With DFT-PBEsol, we obtain for the (010) surface of InGa2AlP4 [Cm] (7.8 Å film) a calculated minimum direct energy gap of 1.786 eV.
Calculations on a (100)-oriented Li<sub>2</sub>BaGeS<sub>4</sub> surface [I-42m] (16.7 Å film) with DFT-PBE yield a calculated minimum direct energy gap of 2.095 eV. In experiments on bulk Li2BaGeS4 (tetragonal, I-42m), the band gap is 3.66 eV.
Calculations on a 2D form of PdPtSe<sub>2</sub>S<sub>2</sub> [Pc] (2 layers) with HSE06@PBE yield a calculated minimum direct energy gap of 1.828 eV.
With HSE06@PBE, we obtain for InLiO<sub>2</sub> [I4<sub>1</sub>/amd] a calculated minimum direct energy gap of 4.056 eV.
With DFT-PBEsol, we obtain for the (100) surface of Ag2Se [Cmcm] (9.2 Å film) a calculated minimum direct energy gap of 1.357 eV. Experiment gives bulk Ag2Se (P212121) a band gap of 0.08 eV (293 K).
With HSE03, we obtain for a sheet of Sb2SSeTe [R3m] (2 layers) a calculated minimum direct energy gap of 0.900 eV.
With DFT-PBE, we obtain for a (010)-oriented Sc<sub>2</sub>InBN<sub>4</sub> surface [Cm] (6.9 Å film) (remark: doubtful: the cells may differ in a second way, such as a distortion that only some of them made, so their differences needn't come from the stated change) a calculated minimum direct energy gap of 1.625 eV.
Calculations on the (100) surface of ZrTiO4 [Pmn21] (3.9 Å film) with DFT-HSE06 yield a calculated minimum direct energy gap of 5.912 eV. Experimentally, bulk ZrTiO4 (alloy, Pbcn) has a band gap of 3.65 eV (diffuse reflectance at room temperature).
Calculations on a (11-20)-oriented CdMgS<sub>2</sub> surface [P3m1] (4.1 Å film) with DFT-PBE yield a calculated minimum direct energy gap of 2.896 eV.
With HSEsol, we obtain for AlInAs<sub>2</sub> [P3m1] a calculated minimum direct energy gap of 1.261 eV.
With DFT-HSE06, we obtain for a film, in (110) orientation, of CaTe (about 9 Å thick) a calculated minimum direct energy gap of 2.641 eV.
With HSE06@PBE, we obtain for the (10-11) surface of Li6TeO6 [R-3] (5.0 Å film) a calculated minimum direct energy gap of 4.300 eV.
Calculations on the (110) surface of zinc-blende ZnSe [F-43m] (4.1 Å film) with DFT-HSE06 yield a calculated minimum direct energy gap of 3.420 eV. When bulk ZnSe (F-43m) is measured, the band gap is 2.8 eV (bulk).
Calculations on a sheet of Hg3AsSe4I [P63mc] (2 layers) with PBE+D3(BJ) yield a calculated minimum direct energy gap of 1.242 eV.
With rev-vdW-DF2, we obtain for GeSb<sub>2</sub>Se<sub>4</sub> [R3m] (remark: doubtful) a calculated minimum direct energy gap of 0.434 eV.
With HSE06@PBE, we obtain for a (0001)-oriented MgGeO<sub>3</sub> ilmenite surface (13.9 Å film) a calculated minimum direct energy gap of 5.404 eV. In experiments on bulk MgGeO3 (Pbca), the optical gap is 5.68 eV (polycrystal, 295 K, diffuse reflectance).